orthorhombic BaMn₂Ge₄As₃ (Amm2) was studied in LDA, where its energy lowering from the most stable collinear to a non-collinear spin structure equals 0.0 meV per magnetic atom, its noncollinear stabilization energy with the crystal structure held fixed equals 0.0 meV per magnetic atom, its energy lowering from the most stable planar or collinear to a non-coplanar spin structure equals 0.0 meV per magnetic atom, its energy gain ΔE of the lowest spin order identified, collinear or noncollinear, vs. the candidate's own order equals 0.0 meV per magnetic atom, its m_net per magnetic atom (spins free to rotate) equals 0.00 μB and its μ₀M (noncollinearity allowed) equals 0.00 T. Co2Ni4Si3 (Pnma) was studied in r2SCAN, where its B0 equals 214 GPa. Within r2SCAN+U, orthorhombic Mn₂O₃ (manganese oxide) (Fdd2) is found to have a maximum local moment m_max of 3.36 μB, a spontaneous magnetization of 1.84 T and an energy gain of the FM state over the most stable alternative spin configuration of 13.8 meV per magnetic atom. As measured, Mn2O3 (Pbca) has an ordered moment of 3.3 μB (for Mn, 2 K, neutron powder diffraction). Within r2SCAN+rVV10, trigonal ScSn₂Bi₃ intermetallic (P3m1) is found to have a crystal density of 7.72 g cm⁻³, a decomposition energy ΔEd (compound minus competing phases) of 41 meV per atom, a cohesive energy Ec of 3.38 eV atom⁻¹ and an electronic density of states at the Fermi level N(EF) of 0.14 per eV per atom. Within r2SCAN, rhombohedral Al₄C₃ is found to have a crystal density of 2.98 g cm⁻³, a decomposition energy ΔEd (compound minus competing phases) of -220 meV per atom and a cohesive energy Ec of 5.54 eV atom⁻¹. Experiment gives Al4C3 (R-3m) a density of 2.99 g/cm³ (theoretical density). TaGaC (P-3m1) was studied in r2SCAN, where its formation energy from the elements equals 0.18 eV atom⁻¹. Within r2SCAN, Ba2OsC2 (P63/m) is found to have a formation energy from the elements of 0.04 eV atom⁻¹. Within r2SCAN+rVV10, triclinic ZnGa₃ON₃ (P1) is found to have a formation energy from the elements of -0.92 eV atom⁻¹. triclinic MnVO₃ (manganese vanadium oxide) (P1̄) was studied in r2SCANh, where its average volume per atom equals 10.4 Å3/atom. Within r2SCAN, orthorhombic Fe₅CoGaGe (iron cobalt gallium germanide) (Pmm2) is found to have a calculated electronic band gap of 0.00 eV. Within r2SCAN+rVV10, tetragonal SnSi₂O₅ (P4/mnc) is found to have a net spin moment of 0.00 μB/atom. monoclinic Sr₂In₃N₂ (strontium indium nitride) (C2/m) was studied in r2SCAN, where its average volume per atom equals 21.4 Å3/atom.